Simulation summary

Sc2Pt3Si5 (No. 72) by r2SCAN -> average volume per atom 16 Å^3/atom
Rb2CuBrCl3 (No. 41) by r2SCAN+rVV10 -> average volume per atom 29 Å^3/atom
Ba10Al3Ge7 (No. 193) by r2SCAN -> average volume per atom 35 Å^3/atom; vs experiment: volume 33.89 Å³/atom (diffraction)
Fr4ZnSb2 (No. 166) by r2SCAN+rVV10 -> average volume per atom 53 Å^3/atom
Sc3Co (Pnma) by r2SCAN -> average volume per atom 20 Å^3/atom
NbCoAl5 (No. 123) by r2SCAN -> average volume per atom 15 Å^3/atom
Ti3O5 (No. 36) by r2SCAN+U -> average volume per atom 12 Å^3/atom; vs experiment: Ti3O5 (Cmcm): volume 10.77 Å³/atom (diffraction)
Ba3CaCuSi6O17 (No. 40) by r2SCAN -> average volume per atom 15 Å^3/atom
Mn4NiIrAl2 (P-4m2) by r2SCAN -> average volume per atom 13 Å^3/atom
BiSc2RuO8 (No. 65) by r2SCAN -> average volume per atom 12 Å^3/atom
Ce3Ag4Sn4 (No. 71) by r2SCAN -> average volume per atom 25 Å^3/atom
BaRhPd2Ga4 (No. 166) by r2SCAN -> average volume per atom 19 Å^3/atom
EuNiGe2 (No. 63) by r2SCAN -> average volume per atom 19 Å^3/atom
ordered Cs0.5Rb0.375K0.125Br (No. 166) by r2SCAN+rVV10 -> average volume per atom 43 Å^3/atom
Nb5Ni (No. 65) by r2SCAN -> average volume per atom 17 Å^3/atom; vs experiment: Nb5Ni (Fd-3m): volume 16.44 Å³/atom (diffraction)
MgV2O4 (No. 57) by r2SCAN+U -> average volume per atom 10 Å^3/atom; vs experiment: MgV2O4 (Fd-3m): volume 10.66 Å³/atom (diffraction)
Mn5SiC (Cmcm) by r2SCAN -> average volume per atom 11 Å^3/atom; vs experiment: Mn5SiC (Cmc21): volume 11.16 Å³/atom (diffraction)
K3Li2TlF9 (P-3m1) by r2SCAN -> average volume per atom 14 Å^3/atom
Zr5Si2As (I4/mcm) by r2SCAN -> average volume per atom 19 Å^3/atom
Lu4SiSe3 (No. 139) by r2SCAN -> average volume per atom 22 Å^3/atom
AuCu3-type YbTl3 by r2SCAN -> average volume per atom 27 Å^3/atom
YGa2 (P6/mmm) by r2SCAN -> average volume per atom 21 Å^3/atom; vs experiment: volume 21.05 Å³/atom (diffraction)
CaAu2ZnAl2 (No. 164) by r2SCAN -> average volume per atom 19 Å^3/atom
RbAg3GeS4 (No. 11) by r2SCAN+rVV10 -> average volume per atom 25 Å^3/atom
Cs2Cu2IrO6 (No. 166) by r2SCAN+U -> average volume per atom 17 Å^3/atom
BaGdAuS3 (Cmcm) by r2SCAN -> average volume per atom 25 Å^3/atom
Zr4RhAg (P4/mmm) by r2SCAN -> average volume per atom 20 Å^3/atom
SrLaPt8B2 (No. 191) by r2SCAN -> average volume per atom 17 Å^3/atom
NaCdSbTe3 (No. 11) by r2SCAN+rVV10 -> average volume per atom 32 Å^3/atom
CsRbHgF6 (No. 156) by r2SCAN -> average volume per atom 18 Å^3/atom
KBe2VF8 (No. 148) by r2SCAN+U -> average volume per atom 13 Å^3/atom
Sc3Pd2Zn7 (R-3m) by r2SCAN -> average volume per atom 16 Å^3/atom